Calculated properties

Calculations on K2HgO2 (I4/mmm) (-1% uniaxial strain along [110]) with DFT-PBEsol yield an energy relative to the unstrained cell of 0.425 meV/atom and a uniaxial stress, positive in tension of -0.490 GPa.
Calculations on a 2D slab of TaWS<sub>2</sub>Se<sub>2</sub> (+1.6% uniaxial strain in its plane, at right angles to a shortest lattice vector) with PBE+SOC (remark: doubtful) yield a work function of 5.51 eV.
Calculations on trigonal PtSiCSn (P3m1) (+1.5% biaxial strain in the (0001) plane, other dimensions held) with optB88-vdW yield a density of states within about 0.2 eV of the Fermi level of 0.402 states/eV per atom, an energy relative to the unstrained cell of 5.333 meV/atom and a mean in-plane stress, positive in tension of 2.773 GPa.
When GaAs (F-43m) is measured, the volume is 22.59 Å³/atom (diffraction). Calculations on wurtzite gallium arsenide (P6<sub>3</sub>mc) with RPBE yield a volume of 25.2 Å³ per atom.
With PBE+D3(BJ), we obtain for rhombohedral cadmium metastannate (R32) (remark: without LO-TO splitting) a highest zone-center phonon frequency of 599 cm⁻¹.
Calculations on alpha-manganese telluride (P6<sub>3</sub>/mmc) (spins alternating (10-10) planes) with DFT-PBE yield a net magnetic moment of 0.00 μB per atom.
With MACE-MPA-0 (machine-learned potential), we obtain for hexagonal Bi<sub>2</sub>ScAlO<sub>6</sub> (P-6m2) a volume of 14.0 Å³ per atom.
Experiment gives GaSb (cubic, F-43m) a Young's modulus of 76 GPa (298 K). Experiment gives GaSb (zincblende, F-43m) a shear modulus of 35.4 GPa (isotropic polycrystal average). With PET-OMat-S (machine-learned potential), we obtain for 2H-gallium antimonide a shear modulus (Hill average) of 27.25 GPa, a Young's modulus (Hill average) of 67.64 GPa, an elastic constant C11 of 82.68 GPa, an elastic constant C12 of 28.59 GPa, an elastic constant C13 of 18.97 GPa and an elastic constant C33 of 93.33 GPa.
Calculations on Pb3ZrPtS7 (I4mm) with DFT-PBEsol (remark: doubtful) yield a density of states within about 0.4 eV of the Fermi level of 0.244 states/eV per atom.
With DFT-PBEsol, we obtain for orthorhombic CdZn<sub>2</sub>O<sub>3</sub> (Imm2) (+1% biaxial strain in the (001) plane) a longest distance from Zn to its first shell of neighbours of 1.987 Å and a strain normal to the (001) plane of -1.643 %.
With r2SCAN+rVV10, we obtain for trigonal Pb<sub>2</sub>Bi<sub>2</sub>Se<sub>5</sub> (P-3m1) (+2% biaxial strain in the (0001) plane) an energy relative to the unstrained cell of 5.704 meV/atom and a mean in-plane stress, positive in tension of 1.569 GPa.
With PET-OMAD-S+D3(BJ) (machine-learned potential), we obtain for monoclinic ordered AlTe<sub>0.25</sub>Se<sub>0.375</sub>S<sub>0.375</sub> (Cm) (-0.75% biaxial strain in the (100) plane) a volume of 23.4 Å³ per atom.
Calculations on trigonal Co<sub>3</sub>Ag<sub>2</sub>Cu (P3m1) with DFT-PBEsol (remark: doubtful: it includes the strain energy of another functional's geometry) yield a formation energy of 0.30 eV per atom.
Calculations on orthorhombic Ba<sub>2</sub>AlVO<sub>6</sub> (Pmm2) with DFT-PBEsol yield a volume of 12.1 Å³ per atom.
With DFT-PBE, we obtain for hexagonal TaW<sub>4</sub>CN<sub>4</sub> (P-6m2) (+1% biaxial strain in the (0001) plane) a strain normal to the (0001) plane of -0.620 %.
With DFT-PBE, we obtain for Heusler VCo<sub>2</sub>Si a net magnetic moment of 0.74 μB per atom.
With DFT (LDA), we obtain for tetragonal KLaHf<sub>2</sub>O<sub>6</sub> (P4/mmm) a calculated band gap of 3.40 eV.
With DFT-PBEsol, we obtain for cubic Sn<sub>3</sub>Sb<sub>2</sub> (Pn-3m) a volume of 35.2 Å³ per atom.
Calculations on tetragonal AgTe<sub>2</sub>Se (I4/mmm) (-4.5% uniaxial strain along [001], other dimensions held) with DFT-r2SCAN (remark: doubtful) yield an energy relative to the unstrained cell of 17.62 meV/atom.
With DFT-PBE, we obtain for cubic ScNiSb (F-43m) (on the lattice of LuNiSb) a lowest optical phonon at the zone centre (negative if imaginary) of 166.0 cm⁻¹.
Calculations on orthorhombic ScCrH<sub>2</sub> (Pmmm) with PET-OMat-S (machine-learned potential) yield a formation energy of -0.11 eV per atom.
With DFT-PBEsol, we obtain for orthorhombic ordered Mg<sub>0.4</sub>Zn<sub>0.6</sub>O (Imm2) (+1% biaxial strain in the (010) plane) a volume of 12.0 Å³ per atom.
Calculations on rhombohedral Li<sub>2</sub>NbBiO<sub>6</sub> (R3) with DFT-PBEsol yield a lattice constant a of 5.346 Å, a lattice constant c of 14.29 Å, a density of 5.800 g/cm³, a mean distance to the nearest neighbour of 2.015 Å, a shortest distance from Bi to its first shell of neighbours of 2.071 Å and a longest distance from Bi to its first shell of neighbours of 2.197 Å.
With PBE+D3(BJ), we obtain for monoclinic ordered BiSbS<sub>1.5</sub>Te<sub>1.5</sub> (Cm) (-0.75% uniaxial strain along [010]) a longest distance from Bi to its first shell of neighbours of 3.207 Å and a mean transverse strain of 0.247 %.
With DFT-PBEsol, we obtain for GaAlSb2 (P3m1) a calculated smallest direct gap of 0.160 eV.
Calculations on tetragonal tantala (I4/mmm) with RPBE yield an energy relative to the Cmmm structure of 76.78 meV/atom.
With PET-MAD-S 1.6 (machine-learned potential), we obtain for IrPt2Ni5Si8 (Pm) (+1.2% biaxial strain in the (001) plane) a volume of 13.2 Å³ per atom.
With DFT-PBEsol, we obtain for rhombohedral NiPt (R-3m) (+1.2% uniaxial strain along [0001]) a volume of 13.1 Å³ per atom.
With DFT (LDA), we obtain for monoclinic PtPd<sub>2</sub>NiSi<sub>4</sub> (Pm) a density of states within about 0.2 eV of the Fermi level of 0.302 states/eV per atom.
With PET-MAD-S 1.6 (machine-learned potential), we obtain for TaNbN2 (P-6) a volume of 10.8 Å³ per atom.
With GW (G₀W₀@PBE), we obtain for monoclinic Ga<sub>5</sub>AlP<sub>6</sub> (Cm) (+2% biaxial strain in the (001) plane) a calculated smallest direct gap of 2.051 eV.
With DFT-PBE, we obtain for trigonal ordered CdSe<sub>0.25</sub>Te<sub>0.75</sub> (P3m1) a lattice constant a of 4.607 Å, a lattice constant c of 15.07 Å, a density of 5.464 g/cm³, a mean distance to the nearest neighbour of 2.796 Å, a shortest distance from Cd to its first shell of neighbours of 2.690 Å and a longest distance from Cd to its first shell of neighbours of 2.873 Å.